DFT results

When Cr2AlC in R3m is calculated with r²SCAN, the atomic volume is 10.9 Å3/atom. We ran LDA on MgNa₂SiSe₄ in I-42m, no. 121 and found that its atomic volume is 26.3 Å3/atom. We ran r²SCAN on MnPt₇ in I4/mmm, no. 139 (+2.25% uniaxial strain along [001]) and found that its D(E) averaged from about 0.4 eV below to about 0.4 eV above EF is 1.045 states/eV per atom and its maximum site-projected spin moment is 4.148 μ_B. We ran GGA-PBEsol on La₃Mg₄Lu in P4/mmm, no. 123 and found that its atomic volume is 28.5 Å3/atom. When MnFe₃Pt₃Ni in Pmm2, no. 25 is calculated with GGA-PBEsol, the atomic volume is 13.0 Å3/atom. We ran MS2 on Mg2SiO4 in P-3m1 and found that its calculated band-gap energy is 5.25 eV. Experiment gives Mg2SiO4 (forsterite, Pnma) a band gap of 8.8 eV (298 K, approximate value). When Ba₂PtNi₃ in R-3m, no. 166 (-1% uniaxial strain along [0001]) is calculated with PET-OMat-S (machine-learned potential), the atomic volume is 19.4 Å3/atom. When Ar in Im-3m, no. 229 (at 2 GPa) is calculated with rVV10, the atomic volume is 28.4 Å3/atom. When Zr3TiAs4 in P3m1 (at 7.5 GPa) is calculated with HSE06, the D(E) averaged from about 0.2 eV below to about 0.2 eV above EF is 0.241 states/eV per atom. When AlB₄N₅ in I-4, no. 82 is calculated with SevenNet-l3i5 (machine-learned potential), the compression modulus is 294 GPa. We ran GGA-PBEsol on Ta in Im-3m, no. 229 and found that its compression modulus is 211 GPa. In the lab, it shows a bulk modulus of 200 GPa (300 K). We ran GGA-PBEsol on Ge₂Si in P-62m, no. 189 and found that its atomic volume is 17.5 Å3/atom. We ran r²SCAN on Mo₂WGe₂ in P4/mbm, no. 127 (on the lattice of Ti2WGe2) and found that its compression modulus is 202 GPa. When Sr₆IrO in P-31m, no. 162 (+0.8% uniaxial strain along [0001]) is calculated with HSE06, the atomic volume is 40.6 Å3/atom. When Na5AgAs2S8 in Pm (-1.5% uniaxial strain along [010]) is calculated with HSE06, the calculated direct band gap is 2.991 eV. We ran HSE06 on Ag₂CdSnS₄ in Ama2, no. 40 (on the lattice of Ag2ZnSnS4) and found that its calculated direct band gap is 1.201 eV. When Ti₂Fe₇ in Fmmm, no. 69 is calculated with LDA (remark: doubtful: it includes the strain energy of another functional's geometry), the formation enthalpy is -0.20 eV per atom. When NiBiNO in P4/nmm, no. 129 is calculated with PET-OMat-S (machine-learned potential) (remark: without LO-TO splitting), the highest optical phonon frequency at Γ is 434 1/cm. We ran GGA-PBEsol on ScB₂N₃ in Amm2, no. 38 and found that its atomic volume is 9.9 Å3/atom. When n = 2 Ruddlesden–Popper Ba₃Hf₂S₇ is calculated with r²SCAN, the atomic volume is 26.3 Å3/atom. We ran SOGGA on Pb₂Sn₄MgCdTe₈ in Fmmm, no. 69 and found that its formation enthalpy is -0.36 eV per atom. When C4O2Se4 in P21/c (+1.5% biaxial strain in the (010) plane) is calculated with PBEsol+D3(BJ), the calculated direct band gap is 2.578 eV. We ran r2SCAN+rVV10 on YGaI₂Cl₂ in P-1, no. 2 (+2% biaxial strain in the (001) plane) (remark: doubtful) and found that its CBM effective mass is 1.34 m0. We ran WC on BaSr₃O₃ in Ima2, no. 46 (remark: doubtful: it includes the strain energy of another functional's geometry) and found that its energy difference ΔE with respect to the R3m ordered configuration is 3.820 meV atom⁻¹. When Mg₂VO₃ in Immm, no. 71 is calculated with MACE-MPA-0 (machine-learned potential), the compression modulus is 128 GPa. When CaPdIn₆ in P4/mmm, no. 123 is calculated with PET-OMAD-S (machine-learned potential), the formation enthalpy is -0.30 eV per atom. We ran GGA-PBEsol on Ga₂InB₂As₅ in Imm2, no. 44 and found that its atomic volume is 19.4 Å3/atom. When Sc4AsSe3 in Cmmm (+1.5% uniaxial strain along [010]) is calculated with SevenNet-l3i5 (machine-learned potential), the atomic volume is 20.7 Å3/atom. We ran rVV10 on C18H18Cl2N2O2 in P-1 (-3% biaxial strain in the (010) plane) and found that its atomic volume is 9.5 Å3/atom. In the lab, unstrained C18H18Cl2N2O2 (P-1) shows a volume of 10.47 Å³/atom (295 K, diffraction). We ran MACE-MPA-0 (machine-learned potential) on IrCoSi₄ in R-3m, no. 166 and found that its Hill-averaged shear modulus GH is 39.69 GPa, its E_Hill is 110.8 GPa, its C11 is 225.9 GPa, its C12 is 141.7 GPa, its C13 is 149.6 GPa and its C33 is 271.4 GPa. We ran SG4 on YbAu3B2 in P6/mmm (remark: 4f levels left out) and found that its calculated band-gap energy is 0.00 eV. We ran r²SCAN on LaLuBi2 in P4/mmm and found that its formation enthalpy is -1.07 eV per atom.